DFT results

cubic Ru5Pt3Al8 (Pm-3m, no. 221); LDA (remark: doubtful: it includes the strain energy of another functional's geometry); formation energy per atom: -0.89 eV per atom
rhombohedral HgAsP (R3m, no. 160), (11-20) facet, 8.7 Å film; HISS+SOC; valence band maximum below the vacuum level: 4.91 eV
full-Heusler VCo2Ga; SevenNet-0 (machine-learned potential); mean atomic volume: 12.0 Å^3/atom [measured: volume = 12.08 Å³/atom (diffraction)]
trigonal Zn8Se3Te5 (P3m1, no. 156), Sb-for-Te substitution (site 5 of 5), 1 in 15; HSE06 (remark: doubtful: the run may have ended in a false, metastable or unconverged electronic or spin state); computed largest eigenvalue gap in the neighborhood of the Fermi level: 1.148 eV; total magnetic moment per cell: 0.000 μB; largest local spin magnetic moment μ_spin: 0.000 μB
rhombohedral Al2PAs (R-3m, no. 166), neutral As-on-Al antisite defect (next to 6 As), 32-atom cell; LDA; DOS within ~0.4 eV of EF: 0.312 states/eV per atom
orthorhombic Ir5Rh3 (Cmmm, no. 65), Ag-for-Rh substitution (next to 10 Ir and 2 Rh), 1 in 12; SG4 (remark: doubtful: it includes the strain energy of another functional's geometry); ΔE_sub: 1.64 eV
tetragonal Co2PdNi2 (I4/mmm, no. 139); MACE-MPA-0 (machine-learned potential); single-crystal elastic constant C44: 131.0 GPa; ν_VRH: 0.289; polycrystalline P-wave velocity: 5.883 km/s; transverse elastic wave velocity in the polycrystal: 3.203 km/s; Debye temperature from elastic wave velocities: 465.5 K
Sr2Pt3AuSi4 (P-4m2), Hg substituting for Au, 1 in 4; HSE06; ΔE_sub: 0.74 eV
hexagonal rubidium manganese bromide (RbMnBr3) (P6_3/mmc, no. 194); PBEsol (remark: not the ground state); net spin moment: 1.00 μ_B/atom
rhombohedral Pb5Se2Te3 (R-3m, no. 166); HSE06; computed E_gap: 0.95 eV
monoclinic Nb2Al3 (C2/m, no. 12), (100) facet, 3.5 Å film; PBEsol; E_vac − EF: 3.91 eV
rhombohedral Y8C3NS4 (R-3m, no. 166), Cl-for-S substitution (site 2 of 2), 1 in 8; r²SCAN (remark: doubtful); ΔE_sub: 0.73 eV